According to PET-MAD-S 1.6 (machine-learned potential), AlSiCN [No. 156] has an isotropic average of the lattice thermal conductivity tensor at 300 K of 267.1 W m-1 K-1, a lattice thermal conductivity perpendicular to the c axis at 300 K of 292.3 W m-1 K-1, a lattice contribution to the c-axis thermal conductivity at 300 K of 216.8 W m-1 K-1 and an orientation-averaged phonon thermal conductivity at 300 K for isotopically pure material of 274.6 W m-1 K-1. At the DFT-r2SCAN level, Pd2P [No. 225] (same cell size and shape as Cu2P) shows a room-temperature resistivity of 13.2 μΩ·cm. At the PET-OMat-S (machine-learned potential) level, ordered Mg0.5Cd0.5S0.75Te0.25 [No. 65] shows a GH of 33.49 GPa, an E_VRH of 86.05 GPa, a Hill-averaged Poisson ratio of 0.284, a polycrystalline P-wave velocity of 4.836 km s⁻¹, a polycrystalline shear wave velocity of 2.654 km s⁻¹ and a θD from elastic constants of 315.8 K. According to DFT-PBEsol, ordered Hf0.5Zr0.5Mo2 [No. 216] has a volume of 17.7 A^3/atom. At the DFT-HSE06 level, LiHg2BSe4 [I-4] (-3% biaxial strain in the (001) plane) shows a theoretical E_gap of 1.75 eV. According to DFT-PBEsol, ordered NaCaAs0.5P0.5 [No. 115] (remark: doubtful) has an electron effective mass m* of 0.35 m0. According to HSE06+BSE, Mg2SnO4 [Pbam] has a n_BSE(589 nm) of 1.896. At the HISS+SOC level, Au2SiSb [No. 160] shows a theoretical E_gap of 0.00 eV. According to DFT-r2SCAN, Cu2Si [Cmcm] has a ρ of 7.215 g/cm^3, an average nearest-neighbor distance of 2.486 Å, a unit-cell parameter a of 7.486 Å, a cell length b of 4.337 Å, a c lattice constant of 4.400 Å and a shortest Cu–X distance (X any atom) of 2.485 Å. At the HSE12 level, trirutile-type nickel tantalate shows a volume of 11.3 A^3/atom. In the lab, it shows a volume of 11.33 Å³/atom (diffraction). At the DFT-r2SCAN level, ordered AgHgPSe2.5S1.5 [No. 1] shows a low-frequency dielectric constant of 13.7. At the r2SCAN-L level, Pd3AgCu2 [P-3m1] (remark: doubtful: it includes the strain energy of another functional's geometry) shows a formation energy per atom of -0.07 eV per atom.